Calculated properties

Ba2CaPbO [P4/mmm] by DFT-LDA → cell volume per atom 28 A^3/atom
orthorhombic SnGeO₄ [No. 30], neutral missing tin atom, 24 atoms/cell by GGA-PBE → net spin magnetisation per cell 4 μB, largest local magnetic moment (spin contribution) 0.461 μB
monoclinic Ge₃Si₃N₈ [No. 6], neutral missing silicon atom (site 2 of 3), 28 atoms/cell by GGA-PBE (remark: doubtful) → net spin magnetisation per cell 4 μB
cubic Sn₄MnMg₃Ni₈ [No. 221] by GGA-PBEsol → net spin moment 0.2 Bohr magnetons per atom
YNi2B2C [I4/mmm] by GGA-PBE → density of states within about 0.2 eV of the Fermi energy 0.493 states/eV per atom
trigonal Al₃Pt₂ [No. 164], neutral aluminum-on-platinum antisite defect, 30 atoms/cell by AM05 → density of states within about 0.4 eV of the Fermi energy 0.190 states/eV per atom
rhombohedral Al₄C₃ [No. 166], neutral missing carbon atom (6-fold site), -1.5% biaxial strain in the (0001) plane, 28-atom supercell by BLYP → largest local magnetic moment (spin contribution) 0.003 μB
trigonal Mo₂Nb [No. 164], (0001) face, thickness t = 5.6 Å by rVV10 (remark: doubtful: it includes the strain energy of another functional's geometry) → surface energy per unit area 3.4 J/m²
Ti2TaNi2PdGe3 [Amm2] by r²SCAN → density of states within about 0.4 eV of the Fermi energy 0.563 states/eV per atom
orthorhombic NiCoRu₂ [No. 47], (1 1 0) face, thickness t = 6.3 Å by GGA-PBE (remark: doubtful: it includes the strain energy of another functional's geometry) → surface energy per unit area 2.0 J/m²
rhombohedral InSbSe₃ [No. 160] by MS2 → calculated bandgap 0.4 eV; vs observed: InSbSe3 (α, orthorhombic): band gap = 1.1 eV
monoclinic Nb₂Se₃ [No. 11], (0 1 0) face, thickness t = 5.2 Å by r2SCAN+D3(BJ)-ATM → E_vac − E_VBM 4.8 eV
trigonal Mo₃NbC₂N₂ [No. 156], ε_biaxial = +1.2%, strain plane (0001) by r²SCAN → density of states within about 0.4 eV of the Fermi energy 0.297 states/eV per atom
trigonal ZnCd₂MgS₄ [No. 156], neutral missing sulfur atom (next to 1 Cd and 3 Zn), 32 atoms/cell by GGA-PBEsol → average outward relaxation of the first-neighbor shell around the defect -0.069 Å, displacement d_max of the most displaced host atom 0.833 Å
rhombohedral In₂SeS [No. 160], 2D slab, 2L by LDA (VWN) → calculated lowest direct bandgap 1.046 eV
rhombohedral SnGe [No. 166], antimony dopant on a tin site, 1/14 substitution by GGA-PBE → density of states within about 0.4 eV of the Fermi energy 0.193 states/eV per atom
orthorhombic SnSi₃CGe₃ [No. 25], gallium dopant on a tin site, 1/4 substitution by GGA-PBEsol → density of states within about 0.4 eV of the Fermi energy 0.153 states/eV per atom
cubic PtYSb [No. 216], (1 1 0) face, thickness t = 11.5 Å by GGA-PBE (remark: doubtful: the k-points may have missed a band edge, or a crossing of bands) → E_vac − E_VBM 3.7 eV
3C-SiC [No. 216] by GGA-PBEsol → cell volume per atom 10 A^3/atom; vs observed: volume = 10.35 Å³/atom (diffraction)
Pd2GeSi [Pmc21], (010) surface, 12.3 Å film by GGA-PBEsol → surface energy per unit area 1.8 J/m²
LiF, (1 1 0) face, thickness t = 9.9 Å by GGA-PBE → E_vac − E_VBM 7.1 eV; vs observed: LiF (Fm-3m): ionisation energy = 12.3 eV (approximate; called work function, vacuum level to valence band top)
Bi₂Sb₂As₂Se₂Te₇, 2D slab by GGA-PBE (remark: doubtful) → electron affinity χ 4.6 eV
orthorhombic PdPtSi₂ [No. 26], (0 1 0) face, thickness t = 12.2 Å by revPBE (remark: doubtful: it includes the strain energy of another functional's geometry) → surface energy per unit area 1.8 J/m²
monoclinic AuRbI₃ [No. 12], (1 0 0) face, thickness t = 11.7 Å by MACE-MPA-0 (machine-learned potential) → surface energy per unit area 0.1 J/m²
monoclinic SnCdO₃ [No. 12], (0 0 1) face, thickness t = 14.4 Å by GGA-PBEsol → E_vac − E_VBM 7.3 eV
InGaAsP [P3m1], (11-20) surface, 8.3 Å film by PBE0@PBE → electron affinity χ 3.4 eV
FeNi2C [Cc] by GGA-PBE → net spin moment 0.6 Bohr magnetons per atom
cadmoselite (CdSe), sulfur dopant on a selenium site, 1/18 substitution by PBE0@PBE → calculated maximum gap around the Fermi energy 2.336 eV, calculated energy of the lowest unoccupied state relative to the highest occupied state 2.336 eV; vs observed: undoped CdSe (P63mc): band gap = 1.73 eV (bulk)
monoclinic ZrGe₂SiO₈ [No. 12] by DFT-LDA → lattice parameter a 8.682 Å, unit-cell edge length b 5.910 Å, c lattice constant 4.446 Å
rhombohedral Ba₂PCl [No. 166] by SevenNet-l3i5+D3(BJ) (machine-learned potential) → formation energy per atom -1.8 eV/atom
PtSnSe₄, 2D slab by GGA-PBE → E_vac − E_VBM 5.4 eV
cubic SrTiO3 [Pm-3m], Sn substituting for Ti, 1 in 8 by GGA-PBE → lattice parameter a 3.963 Å, average distance from the dopant site to its 6 nearest neighbors 2.039 Å, volume change per atom 1.703 %